Simulation summary

Zn2InBi2 (#139) was studied in HSEsol+SOC, where its volume equals 26.1 Å³ per atom.

Within PBEsol, hcp W is found to have a volume of 16.1 Å³ per atom. Experiment gives W (Im-3m) a volume of 15.85 Å³/atom (298 K, diffraction).

Pd5PbAs (#123) (under biaxial strain of -1.6% in the (001) plane) was studied in PET-MAD-S 1.6 (machine-learned potential), where its volume equals 16.5 Å³ per atom.

Rb4TeSSe4 (Cm) (+2.4% biaxial strain in the (100) plane) was studied in MACE-MPA-0 (machine-learned potential), where its volume equals 38.0 Å³ per atom.

Ag3Mn3VTe8 (#166) was studied in PBEsol, where its volume equals 24.0 Å³ per atom.

Within r²SCAN+D3(BJ), C24H28N2O4 (C2/c) is found to have a volume of 9.0 Å³ per atom. In the lab, it shows a volume of 9.47 Å³/atom (173 K, diffraction).

Within r²SCAN+rVV10, SrCaCo4C4 (#97) is found to have a volume of 14.9 Å³ per atom.

MnBiO (R-3m) was studied in r2SCAN, where its volume equals 19.0 Å³ per atom.